{"formula": "Sr2BiTaO6", "sg": "Pmm2, no. 25", "case": "lattice fixed to that of Ba2BiTaO6", "xc": "PBEsol", "theoretical bandgap energy [eV]": 1.84}
{"formula": "CrFeB4", "sg": "P-6m2, no. 187", "case": "-2% axial strain in the [1-100] direction", "xc": "LDA", "theoretical bandgap energy [eV]": 0.00}
{"formula": "TaNb6P7", "sg": "P-6m2, no. 187", "xc": "PBE", "theoretical bandgap energy [eV]": 0.00}
{"formula": "In6As2PSb3", "sg": "P31m, no. 157", "xc": "PBE", "theoretical bandgap energy [eV]": 0.00}
{"formula": "MnCoPtNi", "sg": "Pmmm, no. 47", "case": "+4.5% biaxial strain in (001), no Poisson relaxation", "xc": "vdW-DF2", "theoretical bandgap energy [eV]": 0.00}
{"formula": "Sr3ZrHfTiO9", "sg": "Amm2", "case": "at 12 GPa", "xc": "PBE", "theoretical bandgap energy [eV]": 2.79}
{"formula": "Cs2IBr", "sg": "P4/mmm", "xc": "SCAN", "theoretical bandgap energy [eV]": 4.43}
{"formula": "NiSnO2Cl2", "case": "freestanding sheet, uniaxial strain εxx = +1.5%, x ∥ shortest lattice vector", "xc": "revPBE", "theoretical bandgap energy [eV]": 0.00}
{"formula": "Lu2Ge2O5", "sg": "P-3m1, no. 164", "case": "P = 6 GPa", "xc": "HSE06@PBE", "theoretical bandgap energy [eV]": 1.43}
{"formula": "Ruddlesden–Popper Sr3Ir2O7", "sg": "Ccce, no. 68", "case": "+1% axial strain in the [100] direction", "xc": "r²SCAN", "theoretical bandgap energy [eV]": 0.00, "measured": "unstrained Sr3Ir2O7 (tetragonal Ruddlesden-Popper n=2, Ccce): band gap 0.13 eV (quoted earlier experiment)"}
{"formula": "GdFeO3-type barium zirconium sulfide", "case": "+3% biaxial strain in (010), no Poisson relaxation", "xc": "PBE0@PBE", "theoretical bandgap energy [eV]": 2.75, "measured": "unstrained BaZrS3 (Pnma): band gap 1.94 eV (powder)"}
{"formula": "LuTaO4 (lutetium tantalate)", "sg": "P-4m2, no. 115", "case": "P = 12 GPa", "xc": "HSE06@PBE", "theoretical bandgap energy [eV]": 4.45}
{"formula": "ordered Sc0.75In0.25N", "sg": "C2/m, no. 12", "case": "-3% biaxial strain in (001), no Poisson relaxation", "xc": "LDA", "theoretical bandgap energy [eV]": 0.81}
{"formula": "ordered Ga0.5Al0.5P0.875As0.125", "sg": "P3m1, no. 156", "case": "-1% axial strain in the [0001] direction", "xc": "PBE0@PBE", "theoretical bandgap energy [eV]": 2.58}
{"formula": "ordered W0.5Mo0.5SSe", "case": "freestanding sheet, in-plane strain: +0.8%, biaxial", "xc": "PBE", "theoretical bandgap energy [eV]": 1.53}
{"formula": "half-Heusler NbCoSb", "sg": "F-43m, no. 216", "case": "under biaxial strain of +1.6% in the (001) plane", "xc": "r²SCAN", "theoretical bandgap energy [eV]": 0.00}
{"formula": "SrCaO2", "sg": "P-6m2", "case": "+1% uniaxial strain along [1-100]", "xc": "PBE+D3", "theoretical bandgap energy [eV]": 3.05}
{"formula": "NaAgB2Se4", "sg": "I422, no. 97", "case": "P = 8 GPa", "xc": "HSE06@PBE", "theoretical bandgap energy [eV]": 1.71}
{"formula": "wurtzite magnesium selenide", "xc": "HSE06@PBE", "theoretical bandgap energy [eV]": 3.57, "measured": "MgSe (zinc blende, F-43m): band gap 4.05 eV (300 K)"}
{"formula": "ordered GaSb0.5As0.5", "sg": "Pmm2, no. 25", "case": "under biaxial strain of +2% in the (001) plane", "xc": "HSE06+D3(BJ)", "remark": "doubtful: the step to a band edge, which was taken from another method's bands, may not hold here", "theoretical bandgap energy [eV]": 0.15, "measured": "unstrained GaSb0.5As0.5 (alloy, F-43m): band gap 0.81 eV"}
{"formula": "InGa2AsSb2", "sg": "I-4m2, no. 119", "case": "+0.5% axial strain in the [100] direction", "xc": "LDA", "theoretical bandgap energy [eV]": 0.00}
{"formula": "R8 silicon", "xc": "HSE03", "remark": "doubtful: the gap is so narrow that the bands may be crossed or inverted", "theoretical bandgap energy [eV]": 0.11, "measured": "Si (diamond, Fd-3m): band gap 1.11 eV (298 K)"}
{"formula": "Pb2TiSnO6", "sg": "Amm2", "case": "+1.2% shear strain between [010] and [001]", "xc": "PBEsol", "remark": "doubtful: the cells may differ in a second way, such as a distortion that only some of them made, so their differences needn't come from the stated change", "theoretical bandgap energy [eV]": 2.20}
{"formula": "ordered Cs0.5Na0.5Cl0.5I0.5", "sg": "R3m, no. 160", "xc": "SCAN", "theoretical bandgap energy [eV]": 4.01}
{"formula": "ZnSe (zinc selenide)", "xc": "LDA", "theoretical bandgap energy [eV]": 1.25, "measured": "band gap 2.67 eV (300 K, direct)"}
{"formula": "PbSb2Te4", "sg": "R-3m", "case": "+3% biaxial strain in the (0001) plane", "xc": "LAK", "theoretical bandgap energy [eV]": 0.37}
{"formula": "Ce2RuAlO6", "sg": "P4/mmm, no. 123", "case": "P = 10 GPa", "xc": "PBEsol", "theoretical bandgap energy [eV]": 0.00}
{"formula": "Be2Ge", "sg": "Fm-3m, no. 225", "case": "under biaxial strain of +0.75% in the (110) plane", "xc": "LDA (VWN)", "theoretical bandgap energy [eV]": 0.00}
{"formula": "Cu2WS2Se2", "sg": "P2", "case": "+3% uniaxial strain along [010]", "xc": "LDA", "theoretical bandgap energy [eV]": 0.90}
{"formula": "ordered Hf0.5Zr0.5O2", "sg": "Pc, no. 7", "case": "under biaxial strain of +2.25% in the (010) plane", "xc": "PBE", "theoretical bandgap energy [eV]": 3.73}
{"formula": "Yb2Ti2O7 (ytterbium titanate)", "sg": "Fd-3m, no. 227", "case": "under biaxial strain of +4.5% in the (001) plane", "xc": "PBEsol", "remark": "4f levels left out", "theoretical bandgap energy [eV]": 2.05}
{"formula": "YGaAlN3", "sg": "Cm", "case": "-1.5% uniaxial strain along [001]", "xc": "HSE06@PBE", "theoretical bandgap energy [eV]": 3.63}